Calculated properties

Ag2B2Te3S (C2), (11-1) surface plane by r²SCAN → specific surface energy 0.21 J/m^2
V2MgO4 (I41/a) by r2SCAN+U → largest local moment 1.51 μ_B, saturation magnetisation μ_0M_s 0.00 T, energy of the lowest non-ferromagnetic order relative to the ferromagnetic state -24 meV per magnetic atom [experimental value: V2MgO4 (tetragonally distorted spinel, I-4m2): ordered moment = 0.47 μB (for V, neutron diffraction)]
Ti3Se4 (P63/m), (12-31) surface by r²SCAN → specific surface energy 0.68 J/m^2
RuFeNd (Imma), (101) surface plane by r²SCAN → specific surface energy 1.46 J/m^2
YNi4Ga6 (P-6m2), (10-10) surface, no spin by r²SCAN → specific surface energy 1.41 J/m^2
LaTl2Br5 (Pnma) by derived from G0W0 from HSE06 → band gap increase from HSE06 to G0W0 1.31 eV
Na2UO4 (Pbca) by r²SCAN → theoretical direct gap E_g^dir 2.35 eV
GaCoFeV (F-43m) by r²SCAN → largest local moment 1.79 μ_B, saturation magnetisation μ_0M_s 0.00 T, abs(P(E_F)) 0.00 %
GaVTiN (P-3m1), (10-10) surface plane by r²SCAN → specific surface energy 1.68 J/m^2
Fe4YGe2 (Pnnm), without spin polarization by r²SCAN → V/N 13.7 Å³/atom
AlNiHf (P-62m) by r²SCAN → rigidity modulus 79 GPa, modulus of elasticity 203 GPa
Sn4Ni8Gd3 (P63mc), (10-10) surface plane by r²SCAN → specific surface energy 1.40 J/m^2
Y6SbP4 (Cmcm) by r²SCAN → V/N 24.9 Å³/atom
Sr3Bi2O6 (I4/mmm) by r²SCAN → total magnetic moment per atom 0.00 Bohr magnetons per atom
BeHgTe2 (I-42d) by an optimally tuned hybrid (PBE-based, with a spin-orbit correction) → theoretical difference between the minimum direct gap and the fundamental gap with the optimally tuned hybrid functional 0.00 eV
Mg2K3Cl7 (I4/mmm) by r²SCAN → bulk modulus K 29 GPa